- hcp Na: r²SCAN ρ$_{0λ}$ within the basal plane 14.25 10⁻¹⁶ Ω m², ρ × λ parallel to the c axis 14.28 10⁻¹⁶ Ω m², total energy with respect to the body-centered cubic phase -0.31 meV/atom
- beta-cristobalite-type GeO$_{2}$ (space group I$\bar{4}$2d, no. 122): LDA average electron effective mass 0.49 m_e
- LiMg (space group P$\bar{6}$m2, no. 187), fixed LiPt cell: PBE calculated energy gap 0.0 eV
- InAl$_{2}$PAs$_{2}$ (space group I$\bar{4}$m2, no. 119), ε$_{biax}$ = +1.5% in the (001) plane: GFN1-xTB (tight binding) energy difference ΔE with respect to the unstrained lattice 2.011 meV/atom, mean in-plane stress σ$_{∥}$ (positive = tensile) 0.906 GPa
- hcp Cd (space group P6$_{3}$/mmc, no. 194), external pressure of 1 GPa: PBEsol unit cell dimension a 2.998 Å, c lattice constant 5.255 Å, theoretical density 9.126 g/cm^3, mean distance to the closest neighbouring atom 2.998 Å, minimum first-shell distance around Cd 2.998 Å, distance from cadmium to the furthest atom in its first coordination sphere 3.146 Å; vs experimental value: Cd (hcp, P63/mmc) at ambient pressure: a = 2.98, c = 5.63 Å (298 K); Cd (hexagonal, P63/mmc) at ambient pressure: density 8.65 g/cm³ (298 K)
- zircon-type LuPO$_{4}$ (space group I4$_{1}$/amd, no. 141), external pressure of 6 GPa: PET-OMAD-S (machine-learned potential) isotropic shear modulus μ (Hill approximation) 79.48 GPa, aggregate Young's modulus Y (VRH) 209.6 GPa, elastic constant C$_{11}$ 338.3 GPa, elastic constant C$_{12}$ 113.5 GPa, elastic constant C$_{13}$ 119.8 GPa, elastic constant C$_{33}$ 352.6 GPa; vs experimental value: LuPO4 (I41/amd) at ambient pressure: shear modulus 73.3 GPa (Hill average of elastic constants measured by Brillouin scattering), Young's modulus 192.1 GPa (Hill average of elastic constants measured by Brillouin scattering), C11 320 GPa (Brillouin scattering), C12 36 GPa (Brillouin scattering), C13 115 GPa (Brillouin scattering), C33 382 GPa (Brillouin scattering)
- scheelite-type PbMoO$_{4}$: PBEsol isotropic shear modulus μ (Hill approximation) 26.55 GPa, aggregate Young's modulus Y (VRH) 71.20 GPa, elastic constant C$_{11}$ 114.0 GPa, elastic constant C$_{12}$ 69.99 GPa, elastic constant C$_{13}$ 53.90 GPa, elastic constant C$_{33}$ 96.05 GPa; vs experimental value: shear modulus 25.05 GPa (298 K, Hill average from single-crystal elastic constants, ultrasonic pulse), Young's modulus 66 GPa, C11 108 GPa (single crystal, 293 K), C12 68.3 GPa (experiment of Coquin 1971), C13 53 GPa (wulfenite, 298 K), C33 92 GPa (ultrasound velocities)
- B2 RhAl, external pressure of 3 GPa: LDA (remark: without LO-TO splitting) highest optical phonon frequency at Γ 305 1/cm